DFT results

alpha-PbO2 in Pbcn by r2SCAN => atomic volume 14 Å^3/atom [measured: volume 13.49 Å³/atom (diffraction)]
ZrV2CN2 in Imm2, #44 by PBEsol => atomic volume 10 Å^3/atom
Ba2LaTaO6 in C2/m, #12 by HSE06 => atomic volume 16 Å^3/atom
HfPtAg2 in I4/mmm by LAK => atomic volume 18 Å^3/atom
InAlMo2O8 in P-3m1 by vdW-DF2 => atomic volume 17 Å^3/atom
ZrTa2Rh9 in P-3m1, #164, +1% uniaxial strain along [11-20] by PBEsol => atomic volume 15 Å^3/atom
TaSTe in F-43m, #216 by r2SCAN => atomic volume 25 Å^3/atom
Ni2AuGa in P4/mmm, #123 by r²SCAN+rVV10 => atomic volume 13 Å^3/atom
rock-salt barium telluride, +1.5% biaxial strain in the (001) plane by PBEsol => atomic volume 43 Å^3/atom [measured: unstrained BaTe (Fm-3m): volume 42.62 Å³/atom (diffraction)]
Ba2GaNbO6 in Fm-3m, #225 by PET-MAD-S 1.6 (machine-learned potential) => atomic volume 13 Å^3/atom
TiAl7 in Fm-3m, #225 by LDA => atomic volume 15 Å^3/atom
Mg2HgZn3Te6 in P3m1, #156 by PBEsol => atomic volume 31 Å^3/atom